Computed values

Nb3VCN3 (Pmm2) (+2% uniaxial strain along [010]) was studied in r2SCAN, where its DOS within ~0.2 eV of EF equals 0.546 states/eV per atom.
Al2PAs (R3m) was studied in PBE, where its enthalpy of formation equals -0.55 eV/atom.
Within GFN1-xTB (tight binding), Al3P2As (Imm2) is found to have a softest optical mode frequency at q = 0 (negative if unstable) of 87.78 1/cm.
Within LDA, CdCu3S4 (P4mm) (on the lattice of CdSn3S4) is found to have a DOS within ~0.2 eV of EF of 0.563 states/eV per atom.
Sr6N2BiP (Fm-3m) was studied in PET-OMAD-S (machine-learned potential), where its softest optical mode frequency at q = 0 (negative if unstable) equals -48.84 1/cm.
Within PBE0@PBE, MgZn5O6 (R3) (+2% biaxial strain in the (0001) plane) is found to have a computed bandgap energy of 3.67 eV.
Within PBE, Sr2ZnMoO6 (Fm-3m) (at 2.5 GPa) is found to have an average volume per atom of 12.7 Å³/atom. Experimentally, Sr2ZnMoO6 (I4/m) at ambient pressure has a volume of 12.46 Å³/atom (diffraction).
Within PBEsol, SnPbSi2Ge4 (I-4) (+2% biaxial strain in the (001) plane, other dimensions held) is found to have a computed bandgap energy of 0.00 eV.
β-AgI was studied in HSE06, where its computed direct band gap equals 1.964 eV. In the lab, AgI (P63mc) shows a band gap of 2.8 eV.
Within HSE06@PBE, PbZnSSe (P3m1) is found to have a computed bandgap energy of 1.29 eV.
Within GW (G0W0@PBE), HfSSe (P3m1) (+4.5% shear strain between [1-100] and [11-20]) is found to have a computed bandgap energy of 1.03 eV.
Within GFN1-xTB (tight binding), Cu (+2% uniaxial strain along [111]) is found to have an elastic strain energy of 0.718 meV per atom and a σ (uniaxial, tension positive) of 0.990 GPa.
An atomically thin sheet of BiSbSe3 (+1% biaxial strain in its plane) was studied in r2SCAN (remark: doubtful), where its ionization energy equals 5.91 eV.
TaReSe4 (P2/m) was studied in rSCAN, where its DOS within ~0.2 eV of EF equals 0.320 states/eV per atom.
Within PBEsol, Zr5CN4 (C2/m) (+3% biaxial strain in the (001) plane) is found to have a maximum first-shell Zr–neighbour separation r_max of 2.378 Å and an out-of-plane strain normal to (001) of -1.615 %.
Sr3Hf3Al2C2 (P-4m2) was studied in PET-OMat-S (machine-learned potential), where its average volume per atom equals 22.9 Å³/atom.